Calculations on cubic gallium antimonide with PBE+D3(BJ) yield an empirical-model Hv of 4.479 GPa, a speed of sound (longitudinal, polycrystalline) of 4.024 km s⁻¹, a polycrystalline transverse sound velocity of 2.320 km s⁻¹ and a Debye temperature derived from elastic moduli of 250.1 K. Measurements on it find a microindentation hardness of 469 kgf/mm², a longitudinal speed of sound of 4.3 km/s, a transverse speed of sound of 2.52 km/s and a Debye temperature of 266 K (zincblende, 300 K).

Calculations on gray tin (tin) with MACE-MPA-0 (machine-learned potential) yield an empirical-model Hv of 1.617 GPa, a speed of sound (longitudinal, polycrystalline) of 3.027 km s⁻¹, a polycrystalline transverse sound velocity of 1.395 km s⁻¹ and a Debye temperature derived from elastic moduli of 141.9 K. When it is measured, the Debye temperature is 210 K (gray). When Sn (I41/amd) is measured, the Vickers hardness is 0.05 GPa, the longitudinal speed of sound is 3.32 km/s (polycrystal, 295 K) and the transverse speed of sound is 1740 m/s, or 1.74 km/s.